{"formula": "tetragonal CsKTl2Se4", "sg": "I4", "xc": "r²SCAN+rVV10", "remark": "doubtful: it includes the strain energy of another functional's geometry", "formation energy [eV per atom]": -0.80}
{"formula": "cubic Ba2BiTaO6", "sg": "Fm-3m", "experiment": "Ba2BiTaO6 (R-3): band gap = 3.2 eV (film, 40 nm, optical absorption)", "xc": "DD-r²SCANH", "computed band gap [eV]": 4.20}
{"formula": "monoclinic Ga2Al4N3As3", "sg": "Cm", "xc": "GGA-PBEsol", "formation energy [eV per atom]": -0.49}
{"formula": "cubic CaYSe2", "sg": "Fd-3m", "xc": "PET-OMat-S (machine-learned potential)", "formation energy [eV per atom]": -1.88}
{"formula": "Ti3Ru", "sg": "P4/mmm", "xc": "r²SCAN+SOC", "density of states within about 0.2 eV of the Fermi level [states/eV per atom]": 1.175, "energy relative to the Immm structure [meV/atom]": 48.02}
{"formula": "tetragonal K2HgSiTe4", "sg": "P4/nbm", "case": "P-42m chemical order, 100% hetero-pairs", "xc": "SevenNet-0 (machine-learned potential)", "transverse speed of sound in a polycrystal [km/s]": 0.970, "elastic Debye temperature [K]": 99.26}
{"formula": "Ca2CuO3", "sg": "Immm", "case": "at 5 GPa", "xc": "r²SCAN", "density of states within about 0.2 eV of the Fermi level [states/eV per atom]": 0.113}
{"formula": "orthorhombic In4PSb3", "sg": "I222", "xc": "PET-OMat-S (machine-learned potential)", "lowest optical phonon at the zone centre (negative if imaginary) [cm⁻¹]": 18.43}
{"formula": "UNi2P2", "sg": "P4/nmm", "xc": "GGA-PBEsol", "computed band gap [eV]": 0.00}
{"formula": "rhombohedral HgMg4S2Te3", "sg": "R3m", "xc": "PET-OMAD-S (machine-learned potential)", "elastic constant C44 [GPa]": 10.47, "Poisson's ratio (Hill average)": 0.367, "longitudinal speed of sound in a polycrystal [km/s]": 3.678, "transverse speed of sound in a polycrystal [km/s]": 1.687, "elastic Debye temperature [K]": 184.2}
{"formula": "RaMnWO6", "sg": "P312", "case": "at 6 GPa", "xc": "r²SCAN", "largest spin moment on one atom [μB]": 2.807}
{"formula": "BeHg3TeS3", "sg": "Amm2", "xc": "PBEsol0", "computed band gap [eV]": 1.39}
{"formula": "monoclinic GaB3NPAs2", "sg": "Cm", "xc": "r²SCAN", "computed band gap [eV]": 0.70}
{"formula": "Ag2ZnGeSe4", "sg": "I-42m", "xc": "HSE", "remark": "doubtful: it includes the strain energy of another functional's geometry", "formation energy [eV per atom]": -0.41}
{"formula": "monoclinic Co3PdNi4", "sg": "C2/m", "xc": "BEEF-vdW", "density of states within about 0.2 eV of the Fermi level [states/eV per atom]": 1.096, "spin polarisation near the Fermi level [%]": -73.09, "largest spin moment on one atom [μB]": 1.738}
{"formula": "WTi2IrO8", "sg": "Cmm2", "case": "+1.5% uniaxial strain along [001]", "xc": "r²SCAN", "density of states within about 0.4 eV of the Fermi level [states/eV per atom]": 0.257, "energy relative to the unstrained cell [meV/atom]": 1.859, "uniaxial stress, positive in tension [GPa]": 3.719}